At the LDA level, K3NaCuCl6 (space group R-3m) shows a volume per atom of 25.7 Å3/atom.
At the GGA-PBE level, VTi3Si4 (space group Pmmm) (-3% (010) biaxial strain) shows a volume per atom of 13.8 Å3/atom.
According to PET-OMat-S (machine-learned potential), ScPb2TaO6 (space group Amm2) (-2% biaxial strain in the (001) plane) has a volume per atom of 13.9 Å3/atom.
At the PET-OMAD-S (machine-learned potential) level, NbSiC2 (space group R3m) (-1.5% axial strain in the [1-100] direction) shows a volume per atom of 12.1 Å3/atom.
At the GGA-PBEsol level, lanthanum lutetium oxide (space group Pnma) (+1.6% (010) biaxial strain) shows a volume per atom of 14.6 Å3/atom.
According to r²SCAN, Hf2SrBaO6 (space group Pmm2) has a volume per atom of 14.3 Å3/atom.
According to PET-OMat-S+D3(BJ) (machine-learned potential), Al4SeS3 (space group P3m1) has a volume per atom of 22.2 Å3/atom.
At the GGA-PBEsol level, YScO3 (space group P63/mmc) shows a volume per atom of 13.3 Å3/atom.
According to GGA-PBE, ScBN2 (space group P3m1) has a volume per atom of 10.3 Å3/atom.
According to optB88-vdW, PtOS (space group P4/nmm) has a volume per atom of 13.1 Å3/atom.
At the PET-OMat-S (machine-learned potential) level, Li2MgMnPd4 (space group R-3m) (-3.6% biaxial strain in the (0001) plane) shows a volume per atom of 13.9 Å3/atom.
According to GGA-PBEsol, SnCu2Ag (space group R3m) (at a pressure of 4 GPa) has a volume per atom of 15.0 Å3/atom.
At the GFN1-xTB (tight binding) level, W2MoTaS8 (space group P-6m2) shows a volume per atom of 17.1 Å3/atom.
Experimentally, Ta (Im-3m) at ambient pressure has a volume of 18.06 Å³/atom (diffraction). At the AM05 level, bcc tantalum (at a pressure of 20 GPa) shows a volume per atom of 16.2 Å3/atom.
According to r²SCAN, Al2B3N5 (space group R3m) has a volume per atom of 7.7 Å3/atom.
At the SevenNet-0 (machine-learned potential) level, B20 CoGe (space group P213) (at 5 GPa) shows a volume per atom of 12.2 Å3/atom.
According to PBE+U, Ni2FeLi3O6 (space group C2/m) has a volume per atom of 8.9 Å3/atom.
At the r²SCAN level, ZrGeSi2O8 (space group C2/m) shows a volume per atom of 9.4 Å3/atom.
At the r²SCAN level, InScSiGeO7 (space group P1) shows a volume per atom of 12.3 Å3/atom.
At the r2SCAN+D3(BJ) level, HfSnSSe3 (space group P3m1) shows a volume per atom of 24.8 Å3/atom.
Experimentally, Fe2TiO5 (C2/c) has a volume of 10.43 Å³/atom (diffraction). According to GGA-PBE, ferric titanate (space group Cmc2_1) has a volume per atom of 11.7 Å3/atom.
According to EAM (force field), B2 cobalt aluminide (space group Pm-3m) (+1.5% axial strain in the [111] direction) has a volume per atom of 11.0 Å3/atom.
According to SevenNet-l3i5+D3(BJ) (machine-learned potential), Sn3ZrSe8 (space group P-3m1) (+3% axial strain in the [1-100] direction) has a volume per atom of 26.1 Å3/atom.
According to GGA-PBE, NiMn2Nb (space group R-3m) has a volume per atom of 13.1 Å3/atom.
According to PET-OMat-S (machine-learned potential), Nb3Ta2N5 (space group C2/m) (at a pressure of 8 GPa) has a volume per atom of 10.7 Å3/atom.
At the GGA-PBEsol level, GeHfO3 (space group I4/m) shows a volume per atom of 15.4 Å3/atom.
In the lab, LiNbO3 (R-3) shows a volume of 11.26 Å³/atom (diffraction). At the PET-OMAD-S (machine-learned potential) level, ilmenite lithium niobate shows a volume per atom of 11.0 Å3/atom.
At the rigid-ion Morse (force field) level, Ti3ZrO8 (space group Cm) (+1% (010) biaxial strain) shows a volume per atom of 12.4 Å3/atom.
In the lab, unstrained PbTl4Te3 (I4/mcm) shows a volume of 31.96 Å³/atom (diffraction). At the PET-MAD-S 1.6 (machine-learned potential) level, PbTl4Te3 (space group I4/mcm) (+0.75% (001) biaxial strain) shows a volume per atom of 33.7 Å3/atom.
At the GGA-PBE level, SnSi2O6 (space group C2) (+2.4% biaxial strain in the (010) plane) shows a volume per atom of 15.5 Å3/atom.
At the PET-OMat-S (machine-learned potential) level, LuFeTe3 (space group Pm-3m) shows a volume per atom of 27.3 Å3/atom.
According to LDA, GeSi5N8 (space group Pm) has a volume per atom of 10.6 Å3/atom.